Simulation summary

According to DFT-PBEsol, an In substitutional on Ge (In(Ge)) (site 2 of 2) in Ge5HfN8 (I-4) (1-in-10 replacement) has a largest spin moment on one atom of 0.077 μB.

Experiment gives NiWO4 (P2/c) an ordered moment of 2.25 μB (for Ni, by neutron diffraction, on a single crystal). At the DFT-r2SCAN level, wolframite NiWO4 (remark: not the ground state) shows a largest spin moment on one atom of 1.645 μB.